DFT results

With r²SCAN, we obtain for rhombohedral TlSbSe₂ (space group R3̄m) a formation energy of -0.39 eV per atom. With r²SCAN, we obtain for orthorhombic CrNi₃B₄ (space group Cmc2₁) a G of 135 GPa and a Young modulus of 346 GPa. Calculations on rutile vanadium(IV) oxide (space group P4₂/mnm) with GGA-PBE yield a V/N of 9.9 A^3/atom. Experimentally, it has a volume of 9.77 Å³/atom (diffraction). Calculations on Y7ScO12 (space group R-3) with r2SCAN, harmonic yield a lowest zone-center optical phonon frequency from r2SCAN (imaginary modes shown as negative) of 106 cm-1, a r2SCAN frequency of the highest-lying Γ phonon before the LO-TO correction of 615 cm-1, a lowest r2SCAN phonon frequency at zone-boundary points q = G/2 (negative if imaginary) of 72 cm-1, a phonon ω_min (r2SCAN, negative if imaginary, else 0) of 0 cm-1, a maximum phonon wavenumber at the r2SCAN level of 647 cm-1 and a mean phonon wavenumber at the r²SCAN level of 327 cm-1. Calculations on tetragonal Cs₂CuF₆ (space group I4/mmm) with r2SCAN+rVV10 yield a formation energy of -2.26 eV per atom. With r²SCAN, we obtain for SrCa2As2 (space group P-3m1) a net spin moment of 0.00 μB/atom. With r²SCAN, we obtain for tetragonal LuPt₂Si₂ (space group P4/nmm) a density of 12.33 g cm⁻³, a formation energy with respect to competing phases of -16 meV atom⁻¹, an energy of cohesion of 6.09 eV per atom and a total DOS at the Fermi energy of 0.45 per eV per atom. Calculations on cubic Os₂VGa (space group Fm3̄m) with r²SCAN yield a density of 15.29 g cm⁻³, an energy of cohesion of 6.25 eV per atom and a total DOS at the Fermi energy of 0.17 per eV per atom.